Within PBE, YInN$_{2}$ (R$\bar{3}$m, no. 166) is found to have a V/N of 13.9 Å³ per atom. Within SevenNet-0 (machine-learned potential), HfNb$_{2}$CN$_{2}$ (P3m1, no. 156) (-1.5% biaxial strain in the (0001) plane) is found to have a V/N of 11.3 Å³ per atom. CuSbTe2 (R3m) (at 2 GPa) was studied in LDA, where its V/N equals 29.2 Å³ per atom. Within PBEsol, TiNbN$_{2}$ (P4/mmm, no. 123) (+1.6% uniaxial strain along [001]) is found to have a V/N of 10.1 Å³ per atom. LaNbO4 (Cmmm) was studied in PBEsol, where its V/N equals 14.5 Å³ per atom. Measurements on LaNbO4 (C2/c) find a volume of 13.85 Å³/atom (diffraction). B1-MoN (Fm$\bar{3}$m, no. 225) was studied in optB88-vdW, where its V/N equals 10.4 Å³ per atom. Experimentally, MoN (P63mc) has a volume of 10.01 Å³/atom (diffraction). Within vdW-DF, AlBN$_{2}$ (Cmm2, no. 35) is found to have a V/N of 12.4 Å³ per atom. Li$_{6}$CSe (P$\bar{6}$m2, no. 187) was studied in r2SCAN, where its V/N equals 13.4 Å³ per atom. Within LDA, AlCu (P$\bar{6}$m2, no. 187) (-1% uniaxial strain along [1-100]) is found to have a V/N of 12.7 Å³ per atom. When unstrained AlCu (C2/m) is measured, the volume is 14.03 Å³/atom (diffraction). Within r2SCAN, PbFCl (F-43m) is found to have a V/N of 23.3 Å³ per atom. When PbFCl (P4/nmm) is measured, the volume is 20.40 Å³/atom (diffraction). Within PET-MAD-S 1.6+D3(BJ) (machine-learned potential), CsAu$_{3}$SbCl (P3m1, no. 156) (remark: doubtful: it relaxed to a cell whose proportions differ from the given one's by over 8%) is found to have a V/N of 30.1 Å³ per atom. Sc$_{2}$Ti$_{2}$O$_{7}$ (C2/m, no. 12) (+0.75% uniaxial strain along [100]) was studied in rigid-ion Morse (force field), where its V/N equals 13.2 Å³ per atom.